How well do first-principles methods describe monoclinic Ba2BiSbO6?

Volume
- calculated, DFT-HSE06: 15.62 Å³/atom
- calculated, MACE-MPA-0 (machine-learned potential): 16.31 Å³/atom
- calculated, r2SCAN+D3(BJ)-ATM+SOC: 15.62 Å³/atom
- calculated, SevenNet-0 (machine-learned potential): 16.25 Å³/atom
- calculated, DFT (LDA): 15.42 Å³/atom
- calculated, BLYP+D3: 16.98 Å³/atom
- calculated, DFT-PBEsol: 15.55 Å³/atom
- calculated, SevenNet-0+D3(BJ) (machine-learned potential): 15.94 Å³/atom
- calculated, DFT-PBE: 16.14 Å³/atom
- calculated, PET-OMat-S (machine-learned potential): 16.26 Å³/atom
- calculated, rVV10: 16.29 Å³/atom
- calculated, DFT-r2SCAN: 15.72 Å³/atom
- calculated, vdW-DF2: 17 Å³/atom
- calculated, r2SCAN+D4: 15.61 Å³/atom
- expt.: 15.54 Å³/atom (diffraction)